Calculated properties

C6H8N2 in P21/c, at 1.5 GPa by PET-MAD-S 1.6+D3(BJ) (machine-learned potential) → average volume per atom 7.8 Å^3/atom; vs experiment: C6H8N2 (P21/c) at ambient pressure: volume = 9.28 Å³/atom (183 K, diffraction)
C5Si3W2 in Imm2, +3% [010] uniaxial strain by DFT-LDA (remark: doubtful: the cells may differ in a second way, such as a distortion that only some of them made, so their differences needn't come from the stated change) → average volume per atom 11.2 Å^3/atom
IrCu11 in P-62m, +1.5% biaxial strain in the (11-20) plane by r2SCAN meta-GGA → average volume per atom 12.0 Å^3/atom
Nb5Au in C2/m by PET-MAD-S 1.6 (machine-learned potential) → average volume per atom 18.0 Å^3/atom
CuOSc3 in Cmcm, +2% [100] uniaxial strain by PET-OMat-S (machine-learned potential) → average volume per atom 16.4 Å^3/atom
Bi4Te3 in R-3m by GFN1-xTB (tight binding) → average volume per atom 31.3 Å^3/atom
AgAuIn2Ni in P3m1 by r2SCAN meta-GGA → average volume per atom 19.0 Å^3/atom
Li3BiO4 in I-42m by HSE06 hybrid DFT → average volume per atom 11.9 Å^3/atom